DFT results

- Ra2AcAsO6 (Fm-3m): r2SCANh theoretical band gap 5.17 eV
- Sr2TiRuO6 (I4/m): r2SCAN+U theoretical band gap 0.00 eV
- TiP2Se3S3 (P1): r2SCAN theoretical band gap 1.36 eV
- Cs2InBSe5 (Cc): HSE06 theoretical band gap 2.99 eV
- CaMn2O4 (Ama2): r2SCAN+U+rVV10 theoretical band gap 1.56 eV
- LiYS2 (Cm): HSE06 theoretical band gap 1.81 eV
- 2H-aluminum phosphide: evGW0 theoretical band gap 3.14 eV [experimental value: AlP (F-43m): band gap = 2.45 eV (300 K, indirect absorption edge)]
- Fe2Ir (I4_1/amd): r2SCAN theoretical band gap 0.00 eV
- olivine Mn2GeS4: HSE06 theoretical band gap 2.11 eV
- Fe2NiGa inverse Heusler alloy: r2SCAN theoretical band gap 0.00 eV
- NaSrAu2 (Cmcm), nonmagnetic calculation: PBE theoretical band gap 0.00 eV
- ordered Sn0.25Si0.75S2 (C2): r2SCAN+rVV10 theoretical band gap 2.61 eV
- CaLuScO4 (Pmc2_1): HSE06 theoretical band gap 5.33 eV
- Cs2TcBr5 (P4/mmm): r2SCAN+rVV10 theoretical band gap 0.94 eV
- Mn2F5 (C2/c): r2SCAN+U theoretical band gap 0.79 eV
- Li4MgWO6 (C2): r2SCANh theoretical band gap 4.73 eV
- La4O4SeS (P2/c): PBE theoretical band gap 2.71 eV
- niobium monochloride (NbCl) (P6_3/m): HSE06 theoretical band gap 0.00 eV
- SrCaFe2O5 (C2): PBE+U theoretical band gap 1.69 eV
- AuMo3SeI5 (P-1), no spin: r2SCAN theoretical band gap 1.71 eV
- cadmium germanium nitride (CdGeN2) (Pca2_1): an optimally tuned hybrid with spin-orbit coupling theoretical band gap 2.28 eV
- barium aluminate (BaAl2O4) (I-4): HSE06 theoretical band gap 5.86 eV [experimental value: BaAl2O4 (P63): optical gap = 6.5 eV (roughly, at 10 K, by ultraviolet excitation spectroscopy, on a powder)]
- KBa(CO3)F (P-6m2): HSE06 theoretical band gap 5.68 eV
- K2HfS3 (Cmc2_1): HSE06 theoretical band gap 2.92 eV